| Compound | Symmetry | Case | Method | Remark | Result | experimental value |
|---|---|---|---|---|---|---|
| barium zirconium oxide | I4/mcm, tetragonal | - | r²SCAN | - | ne − no 0.000 | - |
| MgZn5S3Se3 | P3m1 | +2.4% biaxial strain in the (0001) plane | GGA-PBEsol | - | lowest optical phonon frequency at Γ (imaginary shown as negative) 32.03 1/cm; mean electronic dielectric constant ε∞ 6.283; polarization-averaged long-wavelength refractive index 2.506; ne − no -0.048 | - |
| SrPbSO6 | P312 | on the lattice of CaPbSO6 | r²SCAN | - | computed lowest direct bandgap 2.310 eV | - |
| strontium monotelluride | P6_3/mmc, hexagonal | pressurized to 4.5 GPa | DD-r2SCANH | - | computed lowest direct bandgap 3.183 eV | SrTe (Fm-3m) at ambient pressure: smallest direct gap = 3.6 eV (optical spectroscopy) |
| ZnIn2GeO6 | R3, rhombohedral | - | MACE-MPA-0 (machine-learned potential) | without LO-TO splitting | highest-frequency Γ mode without LO–TO splitting 602 1/cm | - |
| AuNi5Sn2 | I4/mmm, tetragonal | - | MS0 | doubtful: it includes the strain energy of another functional's geometry | formation enthalpy -0.11 eV atom⁻¹ | - |
| TaPtAl | I4mm | - | PET-OMat-S (machine-learned potential) | - | elastic tensor component C44 120.1 GPa; Voigt-Reuss-Hill Poisson ratio ν_VRH 0.316; polycrystalline longitudinal elastic wave velocity vl 4.597 km/s; transverse acoustic velocity vT in polycrystalline form 2.383 km/s; elastic-constant Debye temperature TD 316.4 K | - |
| Mo4B2SnGe | P-6m2, hexagonal | - | SCAN | - | formation enthalpy -0.17 eV atom⁻¹ | - |
| elemental selenium | C2/m, monoclinic | - | HSE06+D3(BJ) | - | computed band gap Eg 0.76 eV | Se (hexagonal selenium, P3121): band gap = 1.8 eV (quoted experimental value) |
| Gd3Pd5RhIn3 | Imm2, orthorhombic | - | GGA-PBEsol | - | density 10.65 g/cm^3; mean nearest-neighbor separation 2.886 angstrom; cell length a 4.720 angstrom; unit-cell parameter b 14.23 angstrom; length of lattice vector c 6.737 angstrom; average bond length from Pd to its 8 closest atoms 2.907 angstrom | - |
| CsBa2TaO5 | Immm, orthorhombic | - | r2SCAN+D3(BJ)-ATM | - | CBM effective mass 0.93 m₀ | - |
| TiAl3-type TaPt3 | - | - | AM05 | - | formation enthalpy -0.72 eV atom⁻¹ | - |
| BiGaO3 | R3c, rhombohedral | - | GGA-PBEsol | - | formation enthalpy -1.61 eV atom⁻¹ | - |
| InAl3P3Bi | P3m1, trigonal | - | HSE | - | computed lowest direct bandgap 0.325 eV; isotropic shear modulus μ (Hill approximation) 37.60 GPa; isotropic Young's modulus in the Voigt–Reuss–Hill (VRH) scheme 95.69 GPa; elastic tensor component C11 124.7 GPa; elastic tensor component C12 46.67 GPa; elastic tensor component C13 35.35 GPa | - |
| ordered Hf0.5Zr0.5Au | P4mm, tetragonal | - | MACE-MPA-0 (machine-learned potential) | - | compression modulus 145 GPa | - |
| TaRu | Pmmn, orthorhombic | using the MoRu cell parameters | TM | - | computed band gap Eg 0.00 eV | - |
| HfTaWMo | Cmm2 | - | SG4 | - | computed band gap Eg 0.00 eV | - |
| K3Ta2BiO9 | P-3m1 | - | r2SCAN+D3(BJ)-ATM | - | V/N 13.1 Å^3/atom | - |
| NaLi2AlF6 | R-3, rhombohedral | - | r²SCAN | - | V/N 10.4 Å^3/atom | - |
| Sc6InN7 | Immm, orthorhombic | - | GGA-PBEsol | - | lowest optical phonon frequency at Γ (imaginary shown as negative) 105.9 1/cm | - |
| AgZn2InO4 | I-42m | -3% uniaxial strain along [110] | GGA-PBEsol | - | total energy per atom referenced to zero strain 2.836 meV atom⁻¹; uniaxial stress (tension positive) -2.218 GPa | - |
| VMnAl | I4mm | - | HISS | - | V/N 12.4 Å^3/atom | - |
| Zn2Cd2STe3 | C2, monoclinic | - | r2SCAN0 | - | computed band gap Eg 2.62 eV | - |
| Zr2Ti2PbSn | I4mm, tetragonal | - | HSE | - | computed band gap Eg 0.00 eV | - |
| CaV2O5 | Pmmn, orthorhombic | - | GGA-PBEsol | without LO-TO splitting | highest-frequency Γ mode without LO–TO splitting 915 1/cm | highest zone-centre phonon = 956 cm⁻¹ (unpolarized infrared reflectivity) |
| CaScTiPt2 | I-4m2 | - | r²SCAN | - | V/N 21.2 Å^3/atom | - |
| Ag2Zn2AlInSe6 | P1, triclinic | - | HSE | - | CBM effective mass 0.14 m₀ | - |
| Cd2Sn2P3Sb | C2, monoclinic | under biaxial strain of +4.5% in the (010) plane | MGGAC | - | computed lowest direct bandgap 0.766 eV | - |
| ordered Ta0.75Nb0.25 | Fm-3m, cubic | - | AM05+SOC | - | density of states within about 0.2 eV of the Fermi energy 1.394 states/eV per atom; mean Fermi speed 5.450 10⁵ m/s | - |
| NaCd2GaO4 | I-42m, tetragonal | - | PBEsol+U | - | compression modulus 83 GPa | - |
| ZnSiPSb | Cc, monoclinic | under biaxial strain of -1.5% in the (001) plane | r²SCAN | doubtful | mean electronic dielectric constant ε∞ 12.25; polarization-averaged long-wavelength refractive index 3.500 | - |
| InGaAl4P6 | P3m1 | - | revPBE0 | - | computed lowest direct bandgap 3.106 eV | - |